DFT results

At the r2SCAN+rVV10 level, CsClO4·H2O (space group C2, no. 5) shows a magnetic moment per atom of 0.00 μB per atom.
At the r²SCAN level, zirconium molybdenum germanide (ZrMoGe) (space group I4/mmm, no. 139) shows a ΔHf of -0.61 eV per atom.
At the r²SCAN level, M'-gadolinium tantalate shows a D_calc of 8.81 g/cm3, an E_hull (compound itself excluded from the hull) of -63 meV atom⁻¹ and an E_coh of 7.40 eV per atom.
According to r2SCAN+rVV10, Cs2CuZn2Se4 (space group Ibam) has a ΔHf of -0.92 eV per atom.
At the r²SCAN level, calcium magnesium nitride (Ca2Mg3N4) (space group P63/mmc, no. 194) shows a ΔHf of -0.81 eV per atom.
At the GGA-PBE level, fcc palladium (nonmagnetic calculation) shows a volume per atom of 15.3 Å3/atom. When Pd (Fm-3m) is measured, the volume is 14.71 Å³/atom (diffraction).
At the r²SCAN level, Cs2Au2Bi intermetallic (space group P-3m1, no. 164) shows a D_calc of 7.14 g/cm3, an E_hull (compound itself excluded from the hull) of 36 meV atom⁻¹ and an E_coh of 2.53 eV per atom.
According to r2SCAN+rVV10, monoclinic NbTe2 (space group C2/m) has a magnetic moment per atom of 0.00 μB per atom.